Simulation summary

Formula, Symmetry, experiment, Method, Result
Al4PAs3, Amm2, -, DFT-PBE, energy relative to the I-42m order 2.880 meV/atom
Ga2AlN3, "Imm2, orthorhombic", "Ga2AlN3 (alloy, P63mc): band gap = 4.09 eV (film, photoluminescence peak)", DFT (LDA), computed smallest direct gap 2.786 eV